With rVV10, we obtain for Ca2SnI6 (space group C2/m, #12) a volume of 40.8 Å³ per atom.

Calculations on Sc3Rh3FeCo2Cd3 (space group Imm2, #44) with PBEsol yield a volume of 15.4 Å³ per atom.

With r2SCAN, we obtain for BaTeSe2 (space group P4mm, #99) (-2% isotropic strain within the (001) plane) a volume of 30.8 Å³ per atom.

Calculations on rock-salt strontium oxide (+0.75% axial strain in the [001] direction) with SCAN yield a volume of 17.3 Å³ per atom. Experimentally, unstrained SrO (Fm-3m) has a volume of 17.01 Å³/atom (diffraction).

Calculations on SrMgSn2Al (space group I-4m2, #119) with PBEsol yield a volume of 26.4 Å³ per atom.

With MACE-MPA-0 (machine-learned potential), we obtain for W4Ti3 (space group R3m) a volume of 16.1 Å³ per atom.

With rVV10, we obtain for Sb2Se2Te (space group R3m) (+1.2% uniaxial strain along [1-100]) a volume of 30.2 Å³ per atom. When unstrained Sb2Se2Te (R3m) is measured, the volume is 28.79 Å³/atom (diffraction).

With r²SCAN+SOC, we obtain for TaInF6 (space group Fm-3m, #225) a volume of 25.7 Å³ per atom.

Calculations on YTi2N3 (space group I4/mmm, #139) (at 3 GPa) with LDA yield a volume of 10.6 Å³ per atom.

Calculations on BaFe2C2 (space group I4/mmm) with HSE06 yield a volume of 13.6 Å³ per atom.

With PBEsol, we obtain for Hf4TaW3Si4 (space group I-42m, #121) a volume of 16.7 Å³ per atom.

With PET-OMat-S (machine-learned potential), we obtain for NaAgHgGeSSe3 (space group P1) a volume of 27.6 Å³ per atom.

With HISS, we obtain for Mn3GaC (space group Pm-3m) a volume of 14.6 Å³ per atom. When it is measured, the volume is 11.83 Å³/atom (diffraction).

Calculations on La7In (space group Fm-3m, #225) (+1.5% axial strain in the [110] direction) with PBEsol yield a volume of 31.9 Å³ per atom.

With r2SCAN, we obtain for RbBiS2 (space group R3m, #160) a volume of 29.0 Å³ per atom.

Calculations on Ca3Cu2O5 (space group Immm) with MACE-MPA-0 (machine-learned potential) yield a volume of 12.6 Å³ per atom.

Calculations on Ag2HgSnS4 (space group I-42m) with r²SCAN+SOC yield a volume of 24.6 Å³ per atom.

With PET-MAD-S 1.6+D3(BJ) (machine-learned potential), we obtain for Sc2InGaN4 (space group Cmmm, #65) (+3.6% isotropic strain within the (100) plane) a volume of 11.8 Å³ per atom.

Calculations on BaCaNiSbO6 (space group F-43m, #216) with TPSS yield a volume of 12.4 Å³ per atom.

With SevenNet-0 (machine-learned potential), we obtain for potassium hexafluoroosmate(V) (KOsF6) (space group R-3, #148) a volume of 15.9 Å³ per atom. In experiments on it, the volume is 15.14 Å³/atom (diffraction).

Calculations on SrNi2Si2N (space group I4/mmm, #139) (+3% axial strain in the [100] direction) with HSE06 yield a volume of 14.5 Å³ per atom.

Calculations on SiSn (space group P-6m2, #187) (at 1 GPa) with SCAN0 (remark: doubtful: the cell may not be fully relaxed) yield a volume of 26.2 Å³ per atom.

Calculations on RuNiSi2 (space group Cm, #8) with PBEsol yield a volume of 11.9 Å³ per atom.

Calculations on CrCo8 (space group I4/mmm, #139) with PET-OMat-S (machine-learned potential) yield a volume of 10.9 Å³ per atom.